According to DFT-HSE06, a neutral Ag-on-Ga antisite (5-fold site) in Sr₂AgGa₃Ge₄ (space group P-4m2, #115) (supercell size: 30 atoms) has a density of states within about 0.4 eV of the Fermi level of 0.264 states/eV per atom.
According to DFT-PBEsol, a neutral vacant Pd site (4-fold site) in MgLa₂Pd₃As₄ (space group P-4m2, #115) (supercell size: 40 atoms) has a density of states within about 0.4 eV of the Fermi level of 0.354 states/eV per atom.
According to DFT-HSE06, Br substituting for S in La8AsTe4S3 (space group R-3m) (1 in 6) has a density of states within about 0.4 eV of the Fermi level of 0.355 states/eV per atom.
Experimentally, NbCo2Al (Fm-3m) has an ordered moment of 0.67 μB (for Co). At the DFT-HSE06 level, Heusler NbCo₂Al shows a density of states within about 0.4 eV of the Fermi level of 0.243 states/eV per atom, a spin polarisation near the Fermi level of 28.62 % and a largest spin moment on one atom of 1.383 μB.